DFT results

Compound & Symmetry & System & Theory & Remark & Result & experiment \\
\hline
Hg$_4$Zn$_3$Se$_2$Te$_5$ & R3m, no. 160 & - & SOGGA & - & enthalpy of formation -0.2 eV per atom & - \\
Hf$_5$ZrC$_2$P$_2$ & Amm2, no. 38 & - & r²SCAN & - & unit cell dimension a 8.596 Å; b-axis lattice constant 3.419 Å; c lattice constant 10.88 Å; density ρ 11.11 g/cm^3; nearest-neighbor distance averaged over all atoms 2.344 Å; shortest center-to-vertex distance in the C coordination polyhedron 2.240 Å & - \\
PbSnCdTe$_3$ (lead tin cadmium telluride) & Imm2, no. 44 & - & v2-sregTM & - & calculated electronic band gap 0.0 eV & - \\
selenium trioxide & P6$_3$22, no. 182 & - & r²SCAN & - & optical reflectance for 589 nm light 24.78 %; RI at 589 nm 2.780; imaginary part of the refractive index at 589 nm 0.703; RI at 193 nm 2.632; imaginary part of the refractive index at 193 nm 0.611 & - \\
intermetallic V$_2$Ir & I4/mmm, no. 139 & - & PBEsol & - & Debye temperature derived from elastic moduli 395.1 K & - \\
Cu$_7$Sb (copper antimonide) & Fm$\bar{3}$m, no. 225 & - & PBEsol & - & DOS near E$_F$ (about ±0.2 eV) 0.343 states/eV per atom & - \\
HfZr2Ni4Ge4 & Immm & - & HSE06 & - & calculated electronic band gap 0.0 eV & - \\
Co6Ag2FeNi & Amm2 & - & PET-OMat-S (machine-learned potential) & - & K$_0$ 96 GPa & - \\
intermetallic Ba$_2$Ag$_4$Sn$_3$Bi & P$\bar{4}$m2, no. 115 & - & HSE06 & - & DOS near E$_F$ (about ±0.2 eV) 0.326 states/eV per atom & - \\
NaAlAs (sodium aluminum arsenide) & C2/m, no. 12 & - & r²SCAN+D3(BJ) & - & calculated direct gap E$_g$,dir 1.431 eV & - \\
Fe3Co4Ga & P4/mmm & - & PET-OMat-S (machine-learned potential) & - & isotropic shear modulus μ (Hill approximation) 84.09 GPa; VRH-averaged elastic modulus E 218.7 GPa; elastic constant C$_{11}$ 243.1 GPa; elastic constant C$_{12}$ 148.7 GPa; elastic constant C$_{13}$ 154.3 GPa; elastic constant C$_{33}$ 243.0 GPa & - \\
ordered In$_{0.6}$Ga$_{0.4}$As & C2, no. 5 & +2.4% equibiaxial strain in (100), other strain components zero & r²SCAN & - & nearest-neighbor distance averaged over all atoms 2.556 Å; shortest center-to-vertex distance in the As coordination polyhedron 2.505 Å; largest As–ligand distance in the first coordination shell 2.693 Å & - \\
bismuth tantalate & Pnna, no. 52 & - & MACE-MPA-0 (machine-learned potential) & - & average volume per atom 14 A^3/atom & volume = 13.72 Å³/atom (diffraction) \\
B$_6$P$_3$AsSb$_2$ & P3m1, no. 156 & - & PBEsol & doubtful: the gap is so narrow that the bands may be crossed or inverted & calculated electronic band gap 0.1 eV & - \\
intermetallic HfV$_8$Mo$_2$W & P3m1, no. 156 & at 5 gigapascals & PBEsol & - & calculated electronic band gap 0.0 eV & - \\
Pb2SnTiO6 & R3m & - & r²SCAN & - & m$_e$* 1.01 m0 & - \\
Ru$_3$Ni$_2$GeSi$_4$ & Amm2, no. 38 & at the lattice parameters of Co$_3$Ni$_2$GeSi$_4$ & GAM & - & calculated electronic band gap 0.0 eV & - \\
intermetallic Hf$_2$Mn$_3$Fe & R$\bar{3}$m, no. 166 & - & optPBE-vdW & doubtful: it includes the strain energy of another functional's geometry & enthalpy of formation -0.3 eV per atom & - \\
Mg4Zn3O7 & R-3m & at 2 GPa & LDA & - & calculated direct gap E$_g$,dir 2.344 eV & - \\
CdHgZn$_4$Se$_6$ (cadmium mercury zinc selenide) & P3m1, no. 156 & - & MACE-MPA-0+D3(BJ) (machine-learned potential) & - & average volume per atom 25 A^3/atom & - \\
thallium hexafluoroantimonate & R$\bar{3}$m, no. 166 & R$\bar{3}$m before relaxation & r²SCAN & - & average volume per atom 16 A^3/atom & - \\
Ta$_3$MoC$_4$ (tantalum molybdenum carbide) & Pm$\bar{3}$m, no. 221 & - & HSE06 & - & calculated electronic band gap 0.0 eV & - \\
CsNa$_2$TaSe$_3$O & Cm, no. 8 & at 1 gigapascals & LAK & - & m$_e$* 1.67 m0 & - \\
ordered K$_{0.2}$Na$_{0.8}$Br & Immm, no. 71 & - & r²SCAN & - & m$_e$* 0.35 m0 & - \\
CaCd$_5$Se$_6$ (calcium cadmium selenide) & C2/m, no. 12 & - & mTASK & - & calculated direct gap E$_g$,dir 1.571 eV & - \\
InS & Pnnm & -1.5% uniaxial strain along [100] & HSE06 & - & largest In–ligand distance in the first coordination shell 2.801 Å; average strain perpendicular to the loading direction 0.239 % & - \\
Zr2PdCu3Al2 & P3m1 & - & r²SCAN & - & unit cell dimension a 4.238 Å; c lattice constant 8.114 Å; density ρ 7.020 g/cm^3; nearest-neighbor distance averaged over all atoms 2.578 Å & - \\
TaNb2VO10 & Cm & - & B3LYP & - & calculated direct gap E$_g$,dir 2.866 eV & - \\
silver aluminium selenide & P$\bar{4}$m2, no. 115 & - & r²SCAN & - & average volume per atom 25 A^3/atom & AgAlSe2 (I-42d): volume = 23.83 Å³/atom (diffraction) \\
ZrVSi$_2$O$_7$ & C2, no. 5 & alternating spin-up and spin-down (010) planes & r²SCAN & doubtful & energy relative to the solution obtained from ferromagnetic initial spins -0.37 meV per V atom & - \\
BaSrS$_2$O$_8$ & P$\bar{3}$m1, no. 164 & - & SevenNet-0 (machine-learned potential) & - & elastic constant C$_{44}$ 25.54 GPa; ν$_H$ 0.327; longitudinal wave speed c$_L$ in a polycrystal 4.676 km/s; transverse wave speed c$_T$ in a polycrystalline solid 2.370 km/s; Debye temperature derived from elastic moduli 304.6 K & - \\
Zr$_2$Ir$_3$CuSi$_4$ (zirconium iridium copper silicide) & P$\bar{4}$m2, no. 115 & - & optB86b-vdW & - & DOS near E$_F$ (about ±0.2 eV) 0.440 states/eV per atom & - \\